PbGe2Br6 (space group #12) by HSE06 => calculated smallest direct gap 3.054 eV, median energy of the optical transitions 5.950 eV
Ti3HfSSe7 (space group #8), on the lattice of Sn3HfSSe7 by HSE06 (remark: doubtful: the cells may differ in a second way, such as a distortion that only some of them made, so their differences needn't come from the stated change) => calculated smallest direct gap 0.935 eV
HZnOF (space group #31) by SCAN0 => calculated smallest direct gap 5.884 eV
Pb4Te2SSe (space group Cm) by HSE06 => calculated smallest direct gap 1.403 eV
CdHg3Se2Te2 (space group #35), on the lattice of MgHg3Se2Te2 by HSE06 => calculated smallest direct gap 0.198 eV
MgSbTe2Cl (space group #12) by GW (G0W0 from r2SCAN) => calculated smallest direct gap 2.154 eV
Na2MgZrSeS3 (space group #6) by HSE06 => calculated smallest direct gap 1.737 eV, hole mass (harmonic mean over directions) 0.613 m_e
C6H8Cl2N2Pd (space group P2/c), +2% biaxial strain in the (010) plane by HSE06 => calculated smallest direct gap 3.048 eV
Mg2HfZrN4 (space group #10), +2% biaxial strain in the (001) plane, other dimensions held by r2SCAN => calculated smallest direct gap 1.506 eV
NaGaTe2 (space group #115), +1% biaxial strain in the (001) plane by GLLB-SC => calculated smallest direct gap 1.196 eV
In6AlAs2Sb5 (space group #8) by r2SCAN => calculated smallest direct gap 0.156 eV
Na4Y2ScInS8 (space group #12), +1% biaxial strain in the (100) plane by HSE06 => calculated smallest direct gap 2.186 eV, median energy of the optical transitions 6.808 eV
Ba2Lu2O5 (space group #123), at 20 GPa by SCAN => calculated smallest direct gap 2.694 eV
chalcopyrite cadmium germanium arsenide, at 1 GPa by HSE06 => calculated smallest direct gap 0.572 eV; vs experiment: CdGeAs2 (chalcopyrite, I-42d) at ambient pressure: band gap 0.55 eV
BeGa2Te4 (space group #82), +2% biaxial strain in the (001) plane by RS-DDH => calculated smallest direct gap 1.656 eV
In4GaN5 (space group #82) by HSE06 => calculated smallest direct gap 0.902 eV; vs experiment: Ga0.2In0.8N (alloy, P63mc): band gap 0.98 eV (film, 10 K, photoluminescence)
C12H8N2S4 (space group P-1) by mBEEF => calculated smallest direct gap 1.383 eV
Mo3S5Se (space group #146), on the lattice of Sn3S5Se by sX-LDA => calculated smallest direct gap 1.035 eV
Sb2Si3S9 (space group #176), +2% biaxial strain in the (0001) plane, other dimensions held by HSE06+D3(BJ) => calculated smallest direct gap 2.881 eV
Pb4Cd2TeSSe4 (space group #5), -0.8% biaxial strain in the (100) plane by M06-SX => calculated smallest direct gap 1.204 eV
Ga3Al5N8 (space group Pm), Pm order with 50% unlike pairs by r2SCAN => calculated smallest direct gap 3.788 eV
wolframite-type scandium tantalate (space group #13) by M06-HF => calculated smallest direct gap 12.84 eV
Mg4Nb2S9 (space group #176) by r2SCANh => calculated smallest direct gap 2.490 eV
SrTaSbO6 (space group #149) by HSE06 => calculated smallest direct gap 4.807 eV